DFT results

W4Re [C2/m, No. 12] by EAM (force field) => average volume per atom 15.2 Å³/atom
GeO2 [P6_3/mmc, No. 194] by SevenNet-0 (machine-learned potential) => average volume per atom 21.3 Å³/atom [lab value: GeO2 (P42/mnm): volume 9.20 Å³/atom (diffraction)]